Computed values

We ran PBE0@PBE on GeMg2O4Sn [Cm, #8] (-3% uniaxial strain parallel to [100]) and found that its computed bandgap energy is 3.5 eV. Measurements on C (Fd-3m) find a band gap of 5.4 eV (diamond, 0 K). We ran HSE06 on diamond (carbon) and found that its computed bandgap energy is 5.3 eV. Measurements on Cd0.5Zn0.5S0.5Se0.5 (wurtzite, P63mc) find a band gap of 2.45 eV (film, 300 K, optical transmission). We ran GW (G₀W₀@PBEsol) on CdSSeZn [Pmm2, #25] and found that its computed bandgap energy is 1.6 eV. Experiment gives unstrained ZnSe (F-43m) a band gap of 2.58 eV (298 K, direct). When zinc monoselenide [P4/nmm, #129] (-3% (001) biaxial strain) is calculated with PBE, the computed bandgap energy is 1.6 eV. We ran PBEsol on Al2Ga3P5 [Imm2, #44] and found that its computed bandgap energy is 1.5 eV. When HfNiGe2 [Pmc21] (+1.5% biaxial strain in the (001) plane) is calculated with r²SCAN, the computed bandgap energy is 0.0 eV. We ran HSE06@PBE on C2HfSi [R3m, #160] (strained +3.38% in shear between [11-20] and [1-100]) (remark: doubtful: the k-points may have missed a band edge, or a crossing of bands) and found that its computed bandgap energy is 1.9 eV. We ran PBEsol on F4In2Zn [I4/mmm, #139] and found that its computed bandgap energy is 2.4 eV. We ran PBE on Bi2O5Sr2 [P21/c, #14] and found that its computed bandgap energy is 2.2 eV. We ran PBE0 on titanium orthosilicate [Pmc21, #26] and found that its computed bandgap energy is 6.0 eV. We ran LDA (VWN) on Bi4CaMgMn2 [Pmm2, #25] and found that its computed bandgap energy is 0.0 eV. We ran LDA on GeSb7Zr4 [Pm, #6] (+1.6% (001) biaxial strain) and found that its computed bandgap energy is 0.0 eV. Experiment gives BaZr0.5Sn0.5O3 (alloy, Pm-3m) a band gap of 4.2 eV (UV-vis diffuse reflectance at room temperature). We ran PBE0 on Ba2O6SnZr [P4/mmm, #123] and found that its computed bandgap energy is 5.8 eV. When Ni7Si4 [P-6m2] (+0.5% biaxial strain in the (0001) plane) is calculated with WC, the computed bandgap energy is 0.0 eV. When MoO6W [P4mm, #99] (pressure: 4.5 GPa) is calculated with PBE0@PBE, the computed bandgap energy is 2.4 eV. As measured, BaZrO3 (Pm-3m) has a band gap of 5.0 eV (perovskite, powder, optical spectroscopy). When cubic perovskite barium zirconium oxide is calculated with HSE06, the computed bandgap energy is 4.6 eV. We ran GW (G₀W₀@PBEsol) on Li7NaO4 [P-43m, #215] and found that its computed bandgap energy is 6.7 eV. When Br2I2InLi [P2/m, #10] (+2% biaxial strain in (100), no Poisson relaxation) is calculated with HSE06@PBE, the computed bandgap energy is 2.4 eV. As measured, LiInS2 (orthorhombic, Pna21) has a band gap of 3.57 eV (direct). We ran HSE06@PBE on chalcopyrite lithium indium disulfide and found that its computed bandgap energy is 3.1 eV. When ZrSi2O6 [C2] is calculated with PBE, the computed bandgap energy is 5.3 eV. When AlGa3P4 [Cm, #8] is calculated with r²SCAN, the computed bandgap energy is 1.9 eV. When NbOTe [Cmmm, #65] is calculated with HSE06, the computed bandgap energy is 0.0 eV. In the lab, unstrained TiO2 (phase not stated) shows a band gap of 3.0 eV (298 K). When titanium(IV) oxide [Pbcn, #60] (lattice fixed to that of SnO2) is calculated with PBE, the computed bandgap energy is 2.1 eV. In the lab, unstrained BN (hexagonal, P63/mmc) shows a band gap of 6.4 eV (approximate). When boron nitride [Fmm2, #42] (-2% uniaxial strain parallel to [001]) is calculated with GW (G₀W₀@PBEsol), the computed bandgap energy is 5.1 eV. We ran rev-vdW-DF2 on As2Cl2CrTa [P-6m2, #187] and found that its computed bandgap energy is 0.0 eV. When Ge2STe [Cm] (-2% biaxial strain in the (001) plane) is calculated with r²SCAN, the computed bandgap energy is 0.6 eV. When unstrained Bi4GeTe7 (P-3m1) is measured, the band gap is 0.22 eV (0 K). We ran HSE03 on Bi4GeTe7 [P-3m1, #164] (+3% biaxial strain in (0001), no Poisson relaxation) and found that its computed bandgap energy is 0.6 eV. As measured, unstrained PdIn (B2, Pm-3m) has a band gap of 0 eV (a metal, no gap). When PdIn [Pm-3m] (+3% biaxial strain in the (001) plane) is calculated with WC, the computed bandgap energy is 0.0 eV. We ran PBEsol on MgS5Zn4 [R3m, #160] and found that its computed bandgap energy is 2.2 eV. We ran r²SCAN on Al2B2P3Sb [Fmm2, #42] (remark: doubtful: the gap is so narrow that the bands may be crossed or inverted) and found that its computed bandgap energy is 0.1 eV. Measurements on GaAlO3 (alloy, R-3c) find a band gap of 6.45 eV (film, XPS energy-loss onset). We ran GW (G₀W₀@PBE) on GaAlO3 [R32] (-3.6% biaxial strain in the (10-10) plane) and found that its computed bandgap energy is 6.3 eV. Experimentally, InAs0.50Sb0.50 (alloy, zinc blende, F-43m) has a band gap of 0.11 eV (film, 5 K, magneto-infrared transmission). We ran PBE0 on AsIn2Sb [P-4m2, #115] (ordered P-4m2 structure with 67% unlike-atom pairs) and found that its computed bandgap energy is 0.0 eV.